ruthenium nickel germanide Ru3NiGe6 (P-4c2); DFT (PBE); net magnetization: 0.0 μB/atom
Ag5FBr4 (I4/mmm), pressurized to 3 GPa; DFT (PBEsol); V/N: 21 Å³ per atom
HfGe2SiO8 (C2/m); DFT (r2SCAN); enthalpy of formation: -2.6 eV per atom
barium lead tin oxide BaPbSn2O6 (Amm2), ε_biax = -0.8% in the (001) plane; rev-vdW-DF2; strain energy: 1.874 meV/atom; average in-plane stress (σxx + σyy)/2 (tensile > 0): -2.402 GPa
lead tin hafnium oxide Pb2SnHfO6 (P4mm); DFT (PBE); enthalpy of formation: -2.0 eV per atom
MgZn3O4 (P3m1); DFT (PBEsol); conduction-band effective mass: 0.20 m_0
Rb5CuSe3 (P-62m), +2% biaxial strain in the (11-20) plane; DFT (PBE) (remark: without LO-TO splitting); maximum zone-center phonon frequency (no LO-TO splitting): 170 cm⁻¹
sodium manganese oxide Na8Mn5O10 (Cm); PBE+U; lattice parameter a: 8.825 angstrom; length of lattice vector b: 14.06 angstrom; c-axis lattice parameter: 5.754 angstrom; angle β between the conventional lattice vectors a and c: 112.6 deg
ordered BaZr0.5Ti0.5O3 (P4/mmm), uniaxial [001] strain of -0.8%; hybrid DFT (HSE06); theoretical band-gap energy: 3.7 eV; vs observed: unstrained BaZr0.5Ti0.5O3 (alloy, Pm-3m): band gap = 3.3 eV (diffuse reflectance)
GaSb (P4/mmm); SCAN; enthalpy of formation: 0.2 eV per atom; vs observed: GaSb (F-43m): formation enthalpy = -41.9 kJ/mol, or -0.217 eV per atom
ordered InAs0.75P0.25 (P-43m); DFT (PBE); bulk modulus: 51 GPa
cubic strontium titanium trioxide, initialized in Pm-3m symmetry; DFT-LDA; lattice parameter a: 3.862 angstrom; ρ: 5.291 g/cm³; ⟨dNN⟩: 2.091 angstrom; minimum distance from Ti to any other atom: 1.931 angstrom; vs observed: a = 3.905 Å (cubic perovskite, bulk), density = 5.13 g/cm³ (synthetic)
nickeline (NiAs) (P63/mmc); PET-OMat-S (machine-learned potential); lowest ω_opt(Γ) (< 0 if imaginary): 123.5 cm⁻¹
ordered InP0.75As0.25 (Cm), (001)-plane biaxial strain: +1.5%, cell clamped out of plane; rSCAN; harmonic mean of the directional hole effective masses: 0.133 m_0; strain energy: 5.055 meV/atom; average in-plane stress (σxx + σyy)/2 (tensile > 0): 2.090 GPa
Mg-Eu-Ag compound MgEuAg (Pnma); PBE+U; largest atomic spin magnetic moment: 6.760 μ_B
anatase (titanium(IV) oxide); vdW-DF2; harmonic mean of the directional hole effective masses: 1.521 m_0; vs observed: hole mass = 0.8 m_e (anatase, 298 K)
mercury monochloride (I4/mmm), ε_biax = -1% in the (100) plane; DFT (r2SCAN); conduction-band effective mass: 0.54 m_0
titanium tungsten niobium carbide TiW2NbC4 (Pmm2); DFT (r2SCAN); lattice parameter a: 2.972 angstrom; length of lattice vector b: 5.632 angstrom; c-axis lattice parameter: 5.182 angstrom; ρ: 10.65 g/cm³; ⟨dNN⟩: 2.189 angstrom; minimum first-shell distance around Nb: 2.247 angstrom
WTi3Si3Ge (Pm), ε_biax = -1.2% in the (001) plane; DFT (r2SCAN); theoretical band-gap energy: 0.0 eV
wurtzite magnesium telluride (P6_3mc), ε_biax = +0.5% in the (0001) plane; revPBE; conduction-band effective mass: 0.18 m_0
ordered Sc0.25In0.25Al0.5N (Pm); GW (G0W0 from PBE); theoretical band-gap energy: 3.2 eV
titanium molybdenum sulfide Ti3MoS8 (P-6m2); DFT (PBE) (remark: doubtful); DOS within ~0.4 eV of EF: 0.266 states/eV per atom
tetragonal SiS2 (I-42d), -4.5% uniaxial strain along [100], other dimensions held; DFT (PBE); theoretical band-gap energy: 2.8 eV
ordered Ba0.5Sr0.5TiO3 (Pmm2); CHGNet 0.3.0 (machine-learned potential); V/N: 13 Å³ per atom